| crystal | space group | case | functional | result | observed |
|---|---|---|---|---|---|
| rock-salt LaS | Fm-3m | - | DFT-r2SCAN | cell volume per atom 25.5 Å^3/atom | volume 25.08 Å³/atom (diffraction) |
| intermetallic V2Mo13 | P-1 | (100) facet, d_slab = 10.2 Å | DFT-r2SCAN | electronic density of states near the Fermi level (within about 0.2 eV) 0.680 states/eV per atom | - |